Computed values

Experimentally, LaSe (Fm-3m) has a volume of 27.82 Å³/atom (diffraction). When rock-salt lanthanum monoselenide is calculated with r2SCAN, the mean atomic volume is 28 Å^3/atom.

We ran r2SCAN on Ta$_{2}$Be$_{3}$B (Pmm2) and found that its ρ$_{calc}$ is 10.51 g/cm3, its formation energy with respect to competing phases is 42 meV per atom, its E$_{coh}$ is 6.04 eV/atom and its density of states at the Fermi energy is 0.25 per eV per atom.

When aluminum monosulfide (R3m) is calculated with r²SCAN+rVV10, the conduction-band effective mass is 0.57 m0.

As measured, Cu3PSe4 (Pmn21) has a band gap of 1.4 eV (powder, 295 K, diffuse reflectance). We ran HSE06 on enargite-type copper selenophosphate and found that its calculated VBM–CBM gap is 1.3 eV.

We ran r2SCAN on Th$_{3}$Ti$_{2}$N$_{6}$ (I4/mmm) and found that its calculated VBM–CBM gap is 0.0 eV.

When LaSnH (P4/nmm) is calculated with r2SCAN, the calculated VBM–CBM gap is 0.0 eV.

We ran r2SCAN on Mn$_{2}$PdAu (I4/mmm) and found that its total magnetic moment per atom is 0.0 μB/atom.

When SrCu2SiAs (I4mm) is calculated with r2SCAN, the electrical resistivity due to phonon scattering at room temperature in the direction of highest conductivity, calculated with r²SCAN is 16.82 μΩ·cm, the maximum-to-minimum directional resistivity ratio from the r²SCAN functional is 1.2, the ρ$_{ph}$(77 K) from Ziman's formula with r2SCAN is 3.12 μΩ·cm, the temperature coefficient of resistivity (TCR) due to electron-phonon scattering at room temperature, calculated with r2SCAN is 0.36 % per K, the Drude relaxation time at room temperature (r2SCAN) is 13.6 fs and the intraband plasma energy at the r2SCAN level is 4.49 eV.